DFT results

rhombohedral In (No. 166) | PBE+rVV10L (remark: doubtful: it relaxed to a cell whose proportions differ from the given one's by over 8%) | calculated energy gap 0.00 eV [measured: In (I4/mmm): band gap = 0 eV (a metal, no gap)]